r2SCAN+rVV10 gives GeSb2Te4 in R3m, #160 ([1-100]–[0001] shear strain: +1.5%) a strain energy E_s of 0.306 meV/atom and a tangential stress of 0.222 GPa.

HSE gives FSiSr in R-3m, #166 a calculated minimum direct band gap of 1.860 eV, an isotropic shear modulus μ (Hill approximation) of 41.45 GPa, a Young's modulus (Voigt–Reuss–Hill average) of 102.2 GPa, a Poisson's ratio (Voigt–Reuss–Hill average) of 0.233, a longitudinal wave velocity of the polycrystalline aggregate of 5.673 km/s and a transverse wave speed c_T in a polycrystalline solid of 3.346 km/s.

PBEsol+DMFT predicts that Y2Cu2O5 in P42/m has a largest long-lived d-shell local moment in the paramagnetic state of 0.776 μ_B and a largest instantaneous d-electron local moment of 0.918 μ_B.

HSE gives AgFPbSe in P4/nmm, #129 (+2% equibiaxial strain in (001)) a calculated minimum direct band gap of 2.363 eV, a strain energy E_s of 3.791 meV/atom and a mean in-plane stress (negative in compression) of 1.558 GPa.

GGA-PBEsol predicts that intermetallic Fe2Pd in P-3m1, #164 (lattice fixed to that of Fe2Ni) has an average nearest-neighbor distance ⟨d_NN⟩ of 2.392 Å and a mean bond length between the Pd site and its 14 nearest neighbours of 2.594 Å.

HSE predicts that LaNbO4 in I41/amd has a calculated band gap of 5.8 eV. In experiments on LaNbO4 (monoclinic fergusonite, C2/c), the band gap is 4.35 eV (powder, UV-vis diffuse reflectance).

optB88-vdW predicts that intermetallic Ta3NbMo2 in I4/mmm, #139 (I4/mmm ordered phase, 56% dissimilar pairs) has a calculated band gap of 0.0 eV.

MS2 gives C2Cu2N2SeTe in P3m1, #156 a calculated band gap of 1.3 eV.

r²SCAN predicts that the indium bismuth sulfide In5Bi3S3 in Pmm2, #25 has a formation enthalpy of -0.3 eV/atom.

HSE predicts that BaGe2Se4Sr in P2/m, #10 has a calculated band gap of 1.8 eV.

AM05 gives intermetallic TiCo2Ga in Fm-3m, #225 a bulk elastic modulus of 201 GPa.

HSE12s predicts that MgMoF6 in P-31c (+1.6% biaxial strain in the (0001) plane) has a total magnetic moment per atom of 0.2 μB per atom.